GdPdAl (P-62m): theory against experiment

### Lattice constant a
| source | value | notes |
|---|---|---|
| GGA-PBEsol | 7.039 Å | calculated |
| expt. | 7.2 Å | 295 K, XRD |

### Lattice constant c
| source | value | notes |
|---|---|---|
| GGA-PBEsol | 4.016 Å | calculated |
| expt. | 4.027 Å | 295 K, XRD |